We ran PBE0-1/3 on ilmenite-type NaNbO3 [R-3] and found that its calculated smallest direct gap is 7.232 eV. Experiment gives NaNbO3 (Pbcm) a smallest direct gap of 4.45 eV (295 K, spectroscopic ellipsometry).
We ran Hartree-Fock on GeO2 (germania) [Ama2, orthorhombic] and found that its calculated smallest direct gap is 14.56 eV. Experiment gives GeO2 (rutile, P42/mnm) a band gap of 4.68 eV (10 K, optical absorption).
When Na2PdC2 [P-3m1, trigonal] ([0001] axis strained uniaxially by -1.2%) is calculated with HSE12s, the calculated smallest direct gap is 1.758 eV. Experimentally, unstrained Na2PdC2 (P-3m1) has a smallest direct gap of 2.09 eV (powder, diffuse reflectance).
We ran AM05 on Ac4N2Se3 [C2/m] (on the lattice of Ac4N2S3) and found that its calculated smallest direct gap is 1.269 eV.
We ran GW (G₀W₀@HSE06) on Mg3ZnSe3Te [Pm, monoclinic] and found that its calculated smallest direct gap is 3.593 eV.
When GeSbTe3 [R-3, rhombohedral] is calculated with HSE06+D3(BJ), the calculated smallest direct gap is 0.411 eV.
We ran HISS+SOC on CsK2I3 [P-3m1, trigonal] and found that its calculated smallest direct gap is 4.874 eV.
We ran TPSSh on LiMgRhH6 [F-43m] and found that its calculated smallest direct gap is 4.647 eV.
We ran DFT-PBEsol on LiScNiSi [F-43m, cubic] (+2.4% biaxial strain in (001), no Poisson relaxation) and found that its calculated smallest direct gap is 1.019 eV.
When CdBiO2I [I4mm, tetragonal] is calculated with DFT-r2SCAN, the calculated smallest direct gap is 2.316 eV. Experimentally, CdBiO2I (alloy, I4/mmm) has a band gap of 2.52 eV (nanostructure, optical absorption edge).
We ran B3PW91 on ordered Mg0.5Cd0.5Te [P-4m2, tetragonal] and found that its calculated smallest direct gap is 2.608 eV.
We ran r2SCAN+D3(BJ) on PS2 [C2/m, monoclinic] and found that its calculated smallest direct gap is 1.654 eV.